Calculated properties

zinc-blende CdS in F-43m by GGA-PBEsol => calculated smallest valence-to-conduction band gap at the same k-point 1.008 eV [measured: band gap 2.42 eV (sphalerite, 298 K)]
KSc₂CuO₄ in C2/m by HSE03 => calculated smallest valence-to-conduction band gap at the same k-point 4.076 eV
SbCl3 in R-3, at 1 GPa by GW (G0W0@PBE) => calculated smallest valence-to-conduction band gap at the same k-point 4.982 eV
ilmenite-type MnGeO3 in R-3 by HSE06 => calculated smallest valence-to-conduction band gap at the same k-point 3.647 eV, largest local spin magnetic moment μ_spin 4.556 μ_B [measured: ordered moment 4.6 μB (for Mn, 4.2 K, time-of-flight neutron powder diffraction)]
GaN in P6₃/mmc by GW (G0W0@PBE) => calculated smallest valence-to-conduction band gap at the same k-point 2.797 eV [measured: GaN (P63mc): band gap 3.39 eV (300 K)]
BaPbHf₂O₆ in P4/mmm, pressure: 10 GPa by GGA-PBEsol => calculated smallest valence-to-conduction band gap at the same k-point 3.733 eV
ordered In₀.₅Al₀.₅P in P-4m2, +2% axial strain along [001] at fixed cross-section by r²SCAN => calculated smallest valence-to-conduction band gap at the same k-point 2.071 eV [measured: In0.5Al0.5P (alloy, F-43m): smallest direct gap 2.61 eV (film, 6e+17 carriers per cm³, p-type cladding layer in laser structure, photoreflectance)]
Ba2YNbO6 in Fm-3m, -0.75% biaxial strain in the (001) plane by HSE06@PBE => calculated smallest valence-to-conduction band gap at the same k-point 4.877 eV [measured: unstrained Ba2YNbO6 (Fm-3m): band gap 3.8 eV (powder, diffuse reflectance)]
In₂GaAlSbAs₃ in Pmm2, uniaxial [010] strain of +1% by GW (G0W0@PBE) => calculated smallest valence-to-conduction band gap at the same k-point 0.680 eV
GaSb₃STe₂Se₃ in Cm by GGA-PBE => calculated smallest valence-to-conduction band gap at the same k-point 0.486 eV
InAlCdO₄ in R3m, with the lattice vectors of InAlZnO₄ by HSE06 => calculated smallest valence-to-conduction band gap at the same k-point 3.109 eV
Ga₂AlAs₃ in P3m1 by GGA-PBEsol => calculated smallest valence-to-conduction band gap at the same k-point 0.715 eV